First-principles data

Sc3InN4 [R-3m] | GGA-PBEsol | electron band mass: 0.42 m₀
C2Si [P3m1], -3.6% biaxial strain in the (0001) plane | PW91 | theoretical bandgap energy: 0.86 eV
TiWAgCu [P4mm] | DFT-LDA | density of states within about 0.2 eV of the Fermi energy: 0.995 states/eV per atom | average vF: 2.655 10⁵ m/s
wurtzite zinc selenide, +2.4% biaxial strain in the (10-10) plane | GGA-PBE (remark: without LO-TO splitting) | highest Γ-point phonon frequency: 192 cm^-1; vs lab value: unstrained ZnSe (zinc blende, F-43m): highest zone-centre phonon = 205 cm⁻¹ (powder, 300 K, Raman scattering)
WPtTe4 [Cm], at 3 GPa | r2SCAN+D3(BJ) | mean atomic volume: 24.6 Å^3/atom
ordered Sn0.125Ge0.625Si0.25 [P3m1], P3m1 order with 10% unlike pairs | HSEsol | theoretical bandgap energy: 0.00 eV
NbWCN [Pmma] | GGA-PBE | mean atomic volume: 10.5 Å^3/atom
Sr2PbZrO6 [Fm-3m] | MACE-MPA-0 (machine-learned potential) | mean atomic volume: 15.2 Å^3/atom
PbZnSeTe [P3m1] | PET-OMAD-S (machine-learned potential) | elastic stiffness coefficient c11: 57.13 GPa | elastic stiffness coefficient c12: 22.01 GPa | elastic stiffness coefficient c13: 14.09 GPa | elastic stiffness coefficient c33: 43.03 GPa | elastic stiffness coefficient c44: -12.03 GPa
Mg3Bi [Pm-3m] | GGA-PBEsol (remark: doubtful) | transverse sound velocity vt of the polycrystalline aggregate: 1.473 km/s | elastic-constant Debye temperature TD: 172.3 K
PtNi3GeSi3 [Pm] | GGA-PBE (remark: doubtful: it includes the strain energy of another functional's geometry) | formation energy: -0.45 eV per atom
GeSi5 [C2/m], +1.2% biaxial strain in the (100) plane | GGA-PBEsol | mean atomic volume: 20.8 Å^3/atom
WSTe [P63mc] | PBE+D3(BJ) | VRH shear modulus G: 48.99 GPa | Young's modulus E in the Hill approximation: 115.8 GPa | elastic stiffness coefficient c11: 196.7 GPa | elastic stiffness coefficient c12: 33.57 GPa | elastic stiffness coefficient c13: 14.91 GPa
CdGa2S4 [Fd-3m], -1.2% uniaxial strain along [001] | GGA-PBEsol | strain energy per atom: 0.340 meV/atom | axial stress under uniaxial loading (tensile positive): -0.417 GPa
CaCuF3 [P2/m] | GGA-PBE | theoretical minimum direct energy gap: 2.486 eV
NdZnSbO [P4/nmm], +1.5% biaxial strain in the (001) plane | DFT-LDA | theoretical bandgap energy: 0.00 eV